Simulation summary

[rev-vdW-DF2] Ag5SbS4 [Cmc2_1, orthorhombic]: formation energy = -0.12 eV/atom
[BLYP] CaBi2 [Cmcm]: volume = 33.9 Å³/atom; vs experiment: volume = 30.82 Å³/atom (diffraction)
[DFT (LDA)] perovskite barium stannate: elastic constant C33 = 312 GPa, elastic constant C44 = 100 GPa, elastic constant C66 = 100 GPa
[OFR2] fcc strontium: isotropic shear modulus = 5.60 GPa, isotropic Young's modulus = 14.6 GPa, isotropic Poisson's ratio = 0.307, elastic constant C11 = 15.9 GPa, elastic constant C12 = 11.0 GPa, elastic constant C13 = 11.0 GPa; vs experiment: shear modulus = 6.03 GPa, Young's modulus = 15.7 GPa (fcc, 300 K, annealed), Poisson's ratio = 0.28 (α (A1), 298 K), C11 = 14.7 GPa (single crystal, 298 K), C12 = 12.04 GPa (from measured phonon spectra)
[BLYP] 1T-tin disulfide (remark: it relaxed far from the starting structure): calculated least direct gap = 1.62 eV; vs experiment: smallest direct gap = 2.88 eV (optical measurement)
[DFT-PBE] hydrophilite (calcium chloride): volume = 29.1 Å³/atom; vs experiment: volume = 28.09 Å³/atom (diffraction)
[HSEsol] orthorhombic GeS [Pnma]: calculated least direct gap = 1.59 eV; vs experiment: smallest direct gap = 1.7 eV (single crystal, 20 K, photoreflectance)
[r²SCAN+D4] orthorhombic ruthenium sesquisilicide: lattice constant a = 11.050 Å, lattice constant b = 8.926 Å, lattice constant c = 5.521 Å; vs experiment: a = 10.991, b = 8.905, c = 5.495 Å (diffraction, on the paper's own axes)
[r²SCAN+rVV10] pyrochlore neodymium zirconate: formation energy = -3.80 eV/atom; vs experiment: formation enthalpy = -967.24 kcal/mol, or -3.8131 eV/atom (298 K)
[vdW-DF2] copper iron selenide (CuFeSe2) [P-42m, tetragonal]: calculated least direct gap = 0.50 eV
[BLYP] triiron phosphide (Fe3P) [I-4, tetragonal]: bulk modulus = 152 GPa; vs experiment: bulk modulus = 159 GPa (tetragonal schreibersite, powder, 300 K, synchrotron X-ray diffraction in diamond anvil cell)
[vdW-DF3-opt2] TlHgCl3 [Pnma, orthorhombic]: lattice constant a = 8.992 Å, lattice constant b = 4.296 Å, lattice constant c = 14.080 Å; vs experiment: a = 9.16, b = 4.355, c = 14.04 Å (powder X-ray diffraction, on the paper's own axes)
[r²SCAN+rVV10] Cd4As2Br3 [Pa-3, cubic]: calculated band gap = 1.45 eV
[PBEsol-1/2] RbPb2Cl5 [P2_1/c, monoclinic], on the r2SCAN+rVV10 structure: calculated band gap = 5.26 eV; vs experiment: band gap = 4.83 eV (monoclinic)
[DFT-r2SCAN] Pb4V2O4(Se2O5)(SeO3)4 [Fdd2, orthorhombic]: cohesive energy = 4.25 eV per atom
[r²SCAN0] cotunnite-type CaH2 [Pnma]: calculated band gap = 5.12 eV